1. CoAg (P-6m2), spins ferromagnetic: PBEsol cell volume per atom 13.8 A^3/atom
2. LiNiP$_{3}$O$_{9}$ (R3, No. 146): PBE cell volume per atom 14.8 A^3/atom
3. zincblende GaP (F$\bar{4}$3m, No. 216): PBE modulus of rigidity (Hill average) 50.76 GPa, Hill-averaged Young's modulus 124.7 GPa, C$_{11}$ 124.7 GPa, C$_{12}$ 52.46 GPa, C$_{44}$ 63.76 GPa [observed: shear modulus = 56.5 GPa, Young's modulus = 140 GPa, C11 = 141 GPa, C12 = 62 GPa, C44 = 70.5 GPa (cubic, single crystal)]
4. EuAl$_{2}$S$_{4}$ (Cccm, No. 66): PBE+U magnetic moment 1.00 μ_B/atom
5. Sn$_{3}$S$_{4}$Se$_{2}$ (C2/m, No. 12), C2/m configuration, 39% heteroatomic pairs: SevenNet-0 (machine-learned potential) (remark: doubtful: it includes the strain energy of another functional's geometry) heat of formation -0.35 eV per atom
6. Mg$_{4}$CdHgAs$_{4}$ (Pm, No. 6): r2SCAN calculated minimum direct energy gap 0.592 eV
7. B3 HfN, (001) biaxial strain, ε = -2.4%: PBEsol density of states N(E) averaged over approximately E$_{F}$ ± 0.2 eV 0.315 states/eV per atom, mean Fermi velocity ⟨v$_{F}$⟩ 7.522 10⁵ m/s, energy difference ΔE with respect to the unstrained lattice 16.65 meV per atom, average of the two in-plane principal stresses (tension taken as positive) -7.677 GPa
8. AlN, sheet: PBE EA 2.42 eV
9. Sn$_{3}$NiTe$_{4}$ (R3m, No. 160), at the lattice parameters of Pt$_{3}$NiTe$_{4}$: LDA density of states N(E) averaged over approximately E$_{F}$ ± 0.2 eV 0.422 states/eV per atom
10. CaF2 (P42/mnm): HSEsol calculated minimum direct energy gap 8.945 eV [observed: CaF2 (fluorite, Fm-3m): smallest direct gap = 11.7 eV (single crystal, Γ15-Γ1 interband transition, above exciton peak, reflection spectra)]
11. Al$_{2}$ScInN$_{4}$ (P2/m, No. 10), ε_[001] = +1.6%, uniaxial: r2SCAN (remark: doubtful) average electron effective mass 0.58 mₑ
12. rocksalt SrO: PBE Voigt-Reuss-Hill Poisson ratio ν$_{VRH}$ 0.224, isotropic aggregate V$_{P}$ 6.014 km s⁻¹, transverse acoustic velocity v$_{T}$ in polycrystalline form 3.585 km s⁻¹, Debye temperature derived from elastic moduli 455.5 K [observed: Poisson's ratio = 0.21, longitudinal speed of sound = 5.674 km/s (300 K, Hill average of single-crystal elastic constants), transverse speed of sound = 3.49 km/s (240 K, Hill average of single-crystal elastic constants), Debye temperature = 446 K (rock salt, calorimetric, from very high temperature heat capacity)]
13. Ti$_{3}$Ag (Pm$\bar{3}$n, No. 223): rVV10 heat of formation 0.03 eV per atom
14. rock-salt GaN (Fm-3m): HSEsol calculated band-gap energy 1.76 eV [observed: GaN (P63mc): band gap = 3.39 eV (bulk)]
15. NaCr$_{8}$O$_{13}$ (R$\bar{3}$, No. 148): PBE+U magnetic moment 1.04 μ_B/atom
16. rhombohedral perovskite BiAlO$_{3}$: PBE (remark: doubtful: it includes the strain energy of another functional's geometry) heat of formation -2.04 eV per atom